EuB2O3F2 (space group P-3) by r2SCAN -> average volume per atom 11 Å^3/atom
barium tin arsenide BaSnAs2 (space group I-42d, #122) by PBE -> average volume per atom 32 Å^3/atom
Fe2Sr3O5Cl2 (space group I4/mmm, #139) by r2SCAN -> average volume per atom 15 Å^3/atom [measured: volume 15.40 Å³/atom (diffraction)]
Ca4Ga3 intermetallic (space group P4/mmm, #123) by r2SCAN -> average volume per atom 28 Å^3/atom
yttrium oxide fluoride (space group P-3m1, #164) by HSE06+D3 -> average volume per atom 13 Å^3/atom [measured: YOF (R-3m): volume 13.10 Å³/atom (diffraction)]
RuPd2 intermetallic (space group P-3m1, #164) by PBE -> average volume per atom 15 Å^3/atom
BeTe (space group Pm-3n) by r2SCAN -> average volume per atom 28 Å^3/atom
platinum cadmium arsenide Pt5CdAs (space group P4/mmm, #123) by r2SCAN -> average volume per atom 16 Å^3/atom